Computed values

- MoNi in P4/mmm: r2SCAN density of states within about 0.2 eV of the Fermi level 0.951 states/eV per atom, spin polarisation near the Fermi level -36.67 %, largest spin moment on one atom 0.681 μB
- ScCu2InO4 in P312, in the ScCu2GaO4 lattice: PBE calculated smallest direct gap 1.511 eV
- Na2NiO2 in P21/m: PBEsol shortest distance from Ni to another atom 1.862 Å
- W2Mo2S7Se in P3m1: PBE+D3(BJ) lattice constant a 3.167 Å, lattice constant c 24.36 Å, density 6.776 g/cm³, mean distance to the nearest neighbour 2.415 Å, shortest distance from Se to its first shell of neighbours 2.524 Å, longest distance from Se to its first shell of neighbours 2.524 Å
- FePtNi6 in Cmcm: PET-OMat-S (machine-learned potential) shear modulus (Hill average) 87.87 GPa, Young's modulus (Hill average) 228.2 GPa, Poisson's ratio (Hill average) 0.299, longitudinal speed of sound in a polycrystal 5.322 km/s, transverse speed of sound in a polycrystal 2.852 km/s, elastic Debye temperature 419.0 K
- GeSi2N4 in Pm, -2% biaxial strain in the (100) plane: GFN1-xTB (tight binding) hole mass (harmonic mean over directions) 1.982 m_e, energy relative to the unstrained cell 9.361 meV/atom, mean in-plane stress, positive in tension -6.416 GPa
- Sc2Ge2Te5 in P-3m1, biaxially strained by -1% in the (0001) plane: r2SCAN+rVV10 mean electron mass 0.53 electron masses
- BaHfN2 in R3m, biaxially strained by -1.2% in the (0001) plane: PET-MAD-S 1.6+D3(BJ) (machine-learned potential) volume 19.0 Å³ per atom
- HfTiOs2As2 in Amm2: LDA lattice constant a 7.660 Å, lattice constant b 11.16 Å, lattice constant c 6.430 Å, density 13.71 g/cm³, mean distance to the nearest neighbour 2.534 Å, shortest distance from As to its first shell of neighbours 2.461 Å
- baddeleyite (zirconia), biaxially strained by -0.75% in the (010) plane: LDA lattice constant a 5.024 Å, lattice constant b 5.188 Å, lattice constant c 5.186 Å, density 6.139 g/cm³, mean distance to the nearest neighbour 2.055 Å, shortest distance from Zr to its first shell of neighbours 2.024 Å [measured: ZrO2 (monoclinic (baddeleyite), P21/c): a = 5.145, b = 5.208 Å (on the paper's own axes); unstrained ZrO2 (monoclinic, P21/c): density = 5.83 g/cm³]
- ZrWC2 in P-6m2: PBE energy of formation -0.43 eV per atom
- CoNb3S6 in P6322: GFN1-xTB (tight binding) density of states within about 0.4 eV of the Fermi level 0.821 states/eV per atom
- La3YO6 in Pm, biaxially strained by -1% in the (001) plane: SCAN (remark: doubtful) hole mass (harmonic mean over directions) 1.644 m_e
- B20 CoSi in P213, -2% uniaxial strain along [001]: GFN1-xTB (tight binding) energy relative to the unstrained cell 3.683 meV/atom, uniaxial stress, positive in tension -5.246 GPa
- GeSiO4 in P63: MACE-MPA-0 (machine-learned potential) volume 17.2 Å³ per atom
- Rb2SrSnIBr5 in Pmmm, at 0.5 GPa: PBEsol volume 40.3 Å³ per atom